DFT results

Calculations on V₃YB₄O₁₂ (No. 155) with PBE+U yield a largest local spin magnetic moment μ_spin of 1.900 Bohr magnetons.
Calculations on the lanthanum scandium manganese oxide La₃ScMn₂O₈ (No. 99) with PBE+U yield a largest local spin magnetic moment μ_spin of 4.460 Bohr magnetons.
Calculations on the manganese selenide Mn₅Se₈ (No. 12) with HSEsol yield a largest local spin magnetic moment μ_spin of 3.895 Bohr magnetons.
With DFT (PBE), we obtain for the niobium chromium nickel carbide Nb₂Cr₂Ni₂C (No. 119) a largest local spin magnetic moment μ_spin of 1.100 Bohr magnetons.
With PBE+U, we obtain for the silver iron chromium fluoride Ag₂FeCrF₇ (No. 74) a largest local spin magnetic moment μ_spin of 3.790 Bohr magnetons.
Calculations on the manganese titanium tin oxide MnTi₂SnO₆ (No. 146) (-1% biaxial strain in the (0001) plane) with DFT (LDA) yield a largest local spin magnetic moment μ_spin of 4.667 Bohr magnetons.
With DFT (r2SCAN), we obtain for In₂CuGeO₆ (No. 187) a largest local spin magnetic moment μ_spin of 0.744 Bohr magnetons.
Calculations on HfVO4 (P-421m) (spins alternating (100) planes) with DFT (PBEsol) yield a largest local spin magnetic moment μ_spin of 0.571 Bohr magnetons and an energy relative to the ferromagnetically initialized configuration of 130.6 meV per V atom.
With PBE+U, we obtain for the cesium potassium cobalt fluoride CsKCo₂F₈ (No. 129) a largest local spin magnetic moment μ_spin of 3.230 Bohr magnetons.
With LAK, we obtain for the iron lead tantalum oxide FePb₂TaO₆ (No. 225) (remark: not the ground state) a largest local spin magnetic moment μ_spin of 4.189 Bohr magnetons. In the lab, FePb2TaO6 (alloy, R3m) shows an ordered moment of 3.08 μB (for Fe, 10 K, neutron powder diffraction).
With PBE+U, we obtain for the lithium nickel hafnium fluoride LiNiHf₂F₁₁ (No. 12) a largest local spin magnetic moment μ_spin of 1.860 Bohr magnetons.
Calculations on NiSr₂TeO₆ (No. 87) (+1% uniaxial strain along [001]) with DFT (r2SCAN) (remark: not the ground state) yield a largest local spin magnetic moment μ_spin of 1.667 Bohr magnetons.